Computed values

When CdPtF₆ in R3̄, no. 148 is calculated with DFT (r2SCAN), the computed widest DOS gap near the Fermi level EF is 2.555 eV and the computed HOMO-LUMO gap is 2.555 eV.
We ran PBE0@PBE on a neutral Al-on-Ga antisite (Al_Ga) (site 2 of 2) in AlGaN₂ in P3m1, no. 156 (32-atom cell) and found that its computed widest DOS gap near the Fermi level EF is 4.947 eV and its computed HOMO-LUMO gap is 4.947 eV.
When SnSiO4 in Cmmm is calculated with HSE06+D3(BJ), the computed widest DOS gap near the Fermi level EF is 4.130 eV and the computed HOMO-LUMO gap is 4.130 eV.
Experimentally, undoped ZrTiO4 (alloy, Pbcn) has a band gap of 3.65 eV (diffuse reflectance at room temperature). We ran DFT (r2SCAN) on vanadium substituting for Ti in zirconium titanate in Pmma, no. 51 (1 in 8) and found that its computed widest DOS gap near the Fermi level EF is 1.661 eV and its computed HOMO-LUMO gap is 0.350 eV.